DFT results

At the PET-MAD-S 1.6+D3(BJ) (machine-learned potential) level, GaZnPS (No. 160) shows a volume of 20 Å³ per atom.

At the GGA-PBEsol level, InVO3 (Pnma) shows a density of states within about 0.4 eV of the Fermi level of 0.490 states/eV per atom, a spin polarisation near the Fermi level of 93.30 % and a largest spin moment on one atom of 1.421 μB.

According to GGA-PBEsol, a VTaC(11-20) slab (No. 156) (4.5 Å film) has a work function of 3.8 eV.

According to RPBE, a (001)-oriented surface of zabuyelite (Li2CO3) (No. 15) (11.5 Å film) has a theoretical smallest direct gap of 5.027 eV. Experiment gives bulk Li2CO3 (C2/c) an optical gap of 7.5 eV (roughly, between 7.1 and 7.6 eV by the onset's assumed shape, at 295 K, by reflection electron energy loss spectroscopy).